cubic rocksalt (B1) AlN with gallium and yttrium substituting 4.17% and 4.17% of the cations, respectively, 0 GPa, Al$_{44}$Ga$_2$Y$_2$N$_{48}$ quasirandom supercell, single configuration; LDA (remark: not checked against measurements); unit-cell parameter a 4.067 Å
cubic rocksalt (B1) AlN with lithium and tantalum substituting 12.5% and 12.5% of the cations, respectively, 0 GPa, Al$_{36}$Li$_6$Ta$_6$N$_{48}$ quasirandom supercell, single configuration; PBEsol (remark: not checked against measurements); unit-cell parameter a 4.121 Å
B3-type AlN with cation-site occupancies of 4.17% Li and 4.17% Ta, 0 GPa, Al$_{44}$Li$_2$Ta$_2$N$_{48}$ quasirandom supercell, single configuration; LDA (remark: not checked against measurements); unit-cell parameter a 4.368 Å
layered hexagonal (held flat) GaN with Mg on 8.33% of the cation sites and Si on 8.33% of the cation sites, clamped to the wurtzite phase's (0001) plane at -2% biaxial strain, one quasi-random Ga40Mg4Si4N48 cell; PBEsol (remark: not checked against measurements); unit-cell parameter a 3.112 Å; c 5.318 Å
perovskite BaZrO$_3$ with 2 N substituting for O and 1 O vacancy per 8 formula units, most stable configuration found, stress-free, Pm symmetry, pseudocubic setting (a ≤ b ≤ c); PBEsol (remark: not checked against measurements; its symmetry isn't settled); cell parameter a 4.177 Å; unit cell parameter b 4.180 Å; lattice constant c 4.201 Å; volume per formula unit 73.37 Å3; avg. ∠M–X–M (X = anion linking MX₆ octahedra) 172.6 degrees; largest absolute difference between a cell angle and 90° 0.1 degrees
B3 (zinc blende) ZnO with 2.08% of the anion sites substituted by Se, fully relaxed Zn$_{48}$O$_{47}$Se supercell; PBEsol (remark: not checked against measurements); unit-cell parameter a 4.568 Å
layered hexagonal (held flat) Al0.75Sc0.25N with C on 4.17% of the anion sites and O on 4.17% of the anion sites, 0 GPa, Al$_{36}$Sc$_{12}$C$_2$N$_{44}$O$_2$ quasirandom supercell, single configuration; PBEsol (remark: not checked against measurements); unit-cell parameter a 3.392 Å; c 4.288 Å
B3-type AlN with cation-site occupancies of 12.5% Sr and 12.5% Ti, 0 GPa, Al$_{36}$Sr$_6$Ti$_6$N$_{48}$ quasirandom supercell, single configuration; LDA (remark: not checked against measurements); unit-cell parameter a 4.500 Å
cation-codoped polar orthorhombic ZrO$_2$ containing Al (3.12% of cation sites) and V (3.12% of cation sites), 0 GPa, Zr$_{30}$AlVO$_{64}$ quasirandom supercell, single configuration; r2SCAN (remark: not checked against measurements); unit-cell parameter a 5.309 Å; b-axis lattice parameter 5.053 Å; c 5.083 Å
Pr-doped polar orthorhombic HfO$_2$ (Pca2₁) with Pr on 18.8% of cation sites and charge-compensating vacancies on 4.69% of O sites, 0 GPa, Hf$_{26}$Pr$_6$O$_{61}$ quasirandom supercell, single configuration; PBEsol (remark: not checked against measurements; the polar phase is strongly distorted); unit-cell parameter a 5.266 Å; b-axis lattice parameter 5.120 Å; c 5.165 Å
vacancy-compensated Ga-doped rocksalt ZnO (Ga on 4.17% and vacancies on 2.08% of all cation sites), 0 GPa, Zn$_{45}$Ga$_2$O$_{48}$ quasirandom supercell, single configuration; PBEsol; unit-cell parameter a 4.260 Å
zinc blende ZnO with Mn on 16.7% of the cation sites, stress-free, one quasi-random Zn40Mn8O48 cell; r2SCAN (remark: not checked against measurements; an electronic state is unsure); unit-cell parameter a 4.582 Å
Mg-doped rock-salt SrO (1 Mg replacing Sr in 16 formula units), fully optimized at 0 GPa, space group R3m, pseudocubic axes chosen so that a ≤ b ≤ c; LDA (remark: not checked against measurements); cell parameter a 5.038 Å; unit cell parameter b 5.038 Å; lattice constant c 5.038 Å; volume per formula unit 31.96 Å3; largest absolute difference between a cell angle and 90° 0.1 degrees
cation-deficient wurtzite ZnO with 6.25% of cation sites vacant to compensate Sc on 12.5% of cation sites, 0 GPa, Zn$_{39}$Sc$_6$O$_{48}$ quasirandom supercell, single configuration; r2SCAN+rVV10; unit-cell parameter a 3.276 Å; c 5.091 Å
monoclinic Ni$_3$Sn$_4$ (C2/m, #12), Ni3Sn4-type structure, axes b < c < a, β = 105°; RPBE; a-axis lattice constant 12.414 Å; unit-cell parameter b 4.141 Å; lattice constant c 5.320 Å; beta 105.04 degrees; vs expt.: a = 12.214, b = 4.06, c = 5.219 Å (diffraction, on the paper's own axes)
wurtzite GaN with Zn on 8.33% of the cation sites and Zr on 8.33% of the cation sites, (0001) film at +2% biaxial strain, one quasi-random Ga40Zn4Zr4N48 cell; PBEsol (remark: not checked against measurements); unit-cell parameter a 3.291 Å; c 5.134 Å
MoSi2 (P6222), C40 structure; PBEsol (remark: treated as a metal, though r2SCAN gives it a small gap); a-axis lattice constant 4.576 Å; lattice constant c 6.570 Å
ZnO in the flat-layer P6_3/mmc-type hexagonal structure (planarity imposed), 8.33% of cation sites occupied by Cd, in-plane cell vectors of the wurtzite phase's (0001) plane scaled by -3% biaxial strain, one special quasi-random Zn$_{44}$Cd$_4$O$_{48}$ cell; r2SCAN (remark: not checked against measurements); unit-cell parameter a 3.169 Å; c 5.723 Å
planar-constrained hexagonal h-Al$_{0.67}$Sc$_{0.33}$N with 8.33% of the cations replaced by Mg and 8.33% by Si, 0 GPa, Al$_{24}$Sc$_{16}$Si$_4$Mg$_4$N$_{48}$ quasirandom supercell, single configuration; PBEsol (remark: not checked against measurements); unit-cell parameter a 3.445 Å; c 4.266 Å
rock-salt MgO with 2 B for Mg and 1 Mg vacancy in 16 formula units, lowest arrangement found, stress-free, space group Fmm2, pseudocubic axes a ≤ b ≤ c; r2SCAN+rVV10 (remark: not checked against measurements); cell parameter a 4.115 Å; unit cell parameter b 4.115 Å; lattice constant c 4.324 Å; volume per formula unit 18.30 Å3; largest absolute difference between a cell angle and 90° 1.7 degrees
rock-salt MgO with 1 Ti on Mg sites and 1 Mg vacancy in a 16-formula-unit supercell, lowest-energy configuration found, zero stress, space group I4/mmm, pseudocubic axes with a ≤ b ≤ c; PBEsol (remark: not checked against measurements); cell parameter a 4.207 Å; unit cell parameter b 4.207 Å; lattice constant c 4.227 Å; volume per formula unit 18.70 Å3
ZB GaN:Mg (Mg on 18.8% of cation sites, compensating V_N on 6.25% of N sites), 0 GPa, Ga$_{39}$Mg$_9$N$_{45}$ quasirandom supercell, single configuration; LDA (remark: not checked against measurements); unit-cell parameter a 4.521 Å
layered hexagonal Zn$_{0.67}$Mg$_{0.33}$O, held flat, with Sc substituted on 12.5% of cation sites and 6.25% of cation sites left vacant for charge compensation, 0 GPa, Zn$_{23}$Mg$_{16}$Sc$_6$O$_{48}$ quasirandom supercell, single configuration; LDA (remark: not checked against measurements); unit-cell parameter a 3.452 Å; c 4.290 Å
rock-salt MgO with 1 Hf on Mg sites and 1 Mg vacancy in a 16-formula-unit supercell, lowest-energy configuration found, zero stress, space group I4/mmm, pseudocubic axes with a ≤ b ≤ c; PBEsol (remark: not checked against measurements); cell parameter a 4.233 Å; unit cell parameter b 4.233 Å; lattice constant c 4.273 Å; volume per formula unit 19.14 Å3